First-principles data

[PBE+D3(BJ)] LiBeAs (P4/nmm): average volume per atom = 13.7 Å3/atom [experimental value: volume 14.57 Å³/atom (diffraction)]
[WC] ZrPtS2Se2, two-dimensional crystal (remark: doubtful): ionization energy = 5.49 eV
[revTPSS] FeCo2Pt (P2/m, monoclinic), +1.12% [010]/[100] shear strain: net spin moment = 1.64 μB/atom
[PBE+D3(BJ)] rhombohedral SbI3, at a pressure of 4 GPa (remark: without LO-TO splitting): highest optical phonon frequency at Γ = 180 cm^-1 [experimental value: SbI3 (R-3) at ambient pressure: highest zone-centre phonon 177 cm⁻¹ (powder, Au mode, dispersed in Nujol, infrared absorption)]
[PET-OMat-S (machine-learned potential)] Ni3SO6 (R3, rhombohedral): elastic constant C44 = 66.50 GPa, VRH Poisson's ratio = 0.280, longitudinal wave velocity of the polycrystalline aggregate = 7.022 km s⁻¹, transverse elastic wave velocity in the polycrystal = 3.881 km s⁻¹, elastic-constant Debye temperature TD = 610.5 K
[DFT-PBEsol] ZrSn2SiO8 (Cmm2, orthorhombic): hole effective mass mh* harmonically averaged over directions = 1.674 m_0
[DFT-PBEsol] ordered GaP0.4As0.6 (R3m, rhombohedral), +2.25% strain applied along the [11-20] axis: electron effective mass m* = 0.06 m_0
[PET-OMat-S+D3(BJ) (machine-learned potential)] ordered In0.25Ga0.75S (P3m1, trigonal): Voigt–Reuss–Hill shear modulus = 20.58 GPa, Young's modulus (Voigt–Reuss–Hill average) = 51.03 GPa, elastic constant C11 = 99.96 GPa, elastic constant C12 = 28.11 GPa, elastic constant C13 = 10.62 GPa, elastic constant C33 = 36.58 GPa